compound & space group & method & a [Å] & unit-cell edge length b [Å] & lattice parameter c [Å] & β angle [deg] & measured \\
\hline
K$_{3}$GdF$_{6}$ & No. 14 & r2SCAN0 & 6.323 & 6.589 & 10.860 & 124.02 & a = 6.376, b = 6.592 Å (single crystal, single-crystal X-ray diffraction, on the paper's own axes) \\